Simulation summary

sinoite (Si2N2O), ε_biax = -4.5% in the (010) plane / r2SCAN / cell volume per atom: 11.0 Å³ per atom; vs experiment: unstrained Si2N2O (Cmc21): volume 11.76 Å³/atom (diffraction)
Zr4InB2S (No. 187) / r2SCAN+D3(BJ)-ATM / computed VBM–CBM gap: 0.00 eV
MgZnSeS (P1) / r2SCAN+rVV10 / computed smallest direct gap: 2.460 eV
Ta4Pt (I4/m) / PBEsol / elastic stiffness c33: 308.0 GPa / elastic stiffness c44: 90.24 GPa / Poisson's ratio from the Hill-averaged bulk and shear moduli: 0.340 / polycrystalline longitudinal sound velocity: 4.361 km/s / aggregate shear-wave velocity VS: 2.149 km/s / Debye temperature derived from elastic moduli: 279.1 K
V5Sn (Cmmm) / HSE06 (remark: without LO-TO splitting) / ω_max(Γ): 339 cm-1
hafnium ruthenium zinc germanide HfRu4Zn2Ge (No. 123) / PBEsol / wavenumber of the lowest-lying optical phonon at the Brillouin zone centre (negative if imaginary): 91.65 cm-1 / phonon-limited basal-plane resistivity at 300 K: 19.64 uOhm cm / phonon contribution to the c-axis resistivity at 300 K: 25.00 uOhm cm / λ: 0.375 / 300 K electron mean free path: 4.249 nm
intermetallic V4W (No. 166) / PET-OMat-S (machine-learned potential) / cell volume per atom: 14.0 Å³ per atom
HfVW (P3m1) / MACE-MPA-0 (machine-learned potential) (remark: without LO-TO splitting) / ω_max(Γ): 185 cm-1
BaSiTeO6 (No. 188) / r2SCAN+D3(BJ)-ATM (remark: without LO-TO splitting) / ω_max(Γ): 819 cm-1
barium strontium tantalum oxide Ba3SrTa2O9 (No. 164) / PBEsol / wavenumber of the lowest-lying optical phonon at the Brillouin zone centre (negative if imaginary): -110.5 cm-1
AlSiS (No. 166), under 1 GPa / HSE06+D3(BJ) / computed VBM–CBM gap: 1.48 eV
Ga2AlP2As (No. 44) / r2SCAN (remark: doubtful) / electron effective mass m*: 0.37 m_e
radium magnesium fluoride Ra2MgF6 (No. 139) / PBEsol (remark: without LO-TO splitting) / ω_max(Γ): 535 cm-1
intermetallic TiCuAu (No. 107) / PBEsol / cell volume per atom: 14.7 Å³ per atom
calcium copper oxide CaCu2O3 (No. 65) / HSE12 / DOS within ~0.2 eV of EF: 0.209 states/eV per atom
CsTaOBrCl3 (P1) / PBEsol / shear modulus (VRH average): 7.22 GPa / VRH Young's modulus: 17.40 GPa / max. Γ phonon freq. (computed cell): 572.7 cm-1 / formation energy referenced to the C2 phases of CsTaOCl4 and CsTaOBr4: 2.104 meV/atom / Poisson's ratio from the Hill-averaged bulk and shear moduli: 0.204 / polycrystalline longitudinal sound velocity: 2.128 km/s
TiS (P-6m2), +2.25% shear strain between [1-100] and [0001] / r2SCAN-L / computed VBM–CBM gap: 0.00 eV
ordered Sc2Hf0.5Ti0.5Ir3 (No. 12), ε_biax = -1% in the (100) plane / HSE06 / DOS within ~0.4 eV of EF: 0.281 states/eV per atom / strain energy: 4.106 meV/atom / average of the two in-plane principal stresses (tension taken as positive): -4.022 GPa
Sc2S2Se (No. 71) / PBEsol / computed smallest direct gap: 1.504 eV
CdSn3TeSSe2 (No. 38), same cell size and shape as CdZn3TeSSe2 / PBEsol / DOS within ~0.2 eV of EF: 0.315 states/eV per atom
GaPO4 (I-4), +0.5% uniaxial strain along [110] / PBEsol+D3 / strain energy: 0.028 meV/atom / uniaxial stress (tension positive): 0.126 GPa
cubic Fe3O4, under 15 GPa / PBEsol (remark: doubtful: the run may have ended in a false, metastable or unconverged electronic or spin state) / magnetic moment per atom: 0.86 μB per atom; vs experiment: Fe3O4 (spinel, Fd-3m) at ambient pressure: saturation moment per atom 0.6 μB (from saturation magnetisation)
ordered Cs0.25Rb0.75HSe (No. 1) / MGGAC / computed VBM–CBM gap: 3.93 eV
sodium calcium lanthanum bromide NaCaLaBr6 (No. 143), -2.25% biaxial (11-20) strain at constant perpendicular cell length / PET-OMat-S (machine-learned potential) / strain energy: 6.816 meV/atom / average of the two in-plane principal stresses (tension taken as positive): -1.781 GPa
Na3HF2 (No. 71), under uniaxial strain of +1.6% in the [001] direction, other dimensions fixed / N12-SX / computed VBM–CBM gap: 5.86 eV
intermetallic VNi2Zn (No. 123) / PBEsol / formation energy per atom: -0.25 eV/atom
NO2 (No. 204), under 2 GPa / TASK / computed smallest direct gap: 3.512 eV
Sc2InGaN4 (P3m1), -0.8% uniaxial strain along [0001] / MACE-MPA-0+D3(BJ) (machine-learned potential) / cell volume per atom: 13.7 Å³ per atom
yttrium aluminum oxide YAlO3 (No. 167), +2.4% biaxial (0001) strain at constant perpendicular cell length / r2SCAN / strain energy: 18.94 meV/atom / average of the two in-plane principal stresses (tension taken as positive): 12.36 GPa
intermetallic Sc4Ir2Au (No. 166) / MACE-MPA-0 (machine-learned potential) (remark: without LO-TO splitting) / ω_max(Γ): 230 cm-1
Li3PSe4 (No. 215), same cell size and shape as Li3PS4 / DD-r2SCANH / computed VBM–CBM gap: 3.86 eV
Na2ZnSnSTe3 (No. 8) / HSE06 / computed smallest direct gap: 1.004 eV